First-principles data

PBEsol predicts that ZrTa2C3 (I4/mmm) has a volume of 11.5 Å³/atom.
PBEsol gives delta-AuSn (P63/mmc) a resistivity at 300 K of 11.0 μΩ cm. Experiment gives AuSn (P63/mmc) a resistivity of 10 μΩ cm (nickel arsenide structure, 298 K, approximate).
PBEsol gives Ta3Ru2Al (P4/mmm) (remark: without LO-TO splitting) a highest zone-center phonon of 290 cm-1.
PBEsol predicts that B1 lithium chloride has a longitudinal speed of sound in a polycrystal of 5.563 km/s, a transverse speed of sound in a polycrystal of 3.316 km/s and an elastic Debye temperature of 431.8 K. Experimentally, it has a longitudinal speed of sound of 5.26 km/s (NaCl structure, polycrystal, derived from elastic constants and density, VRH average), a transverse speed of sound of 3.108 km/s (rock salt, 300 K, Hill average of single-crystal constants, ultrasonic pulse) and a Debye temperature of 398 K (300 K, from elastic constants, elastic origin inferred).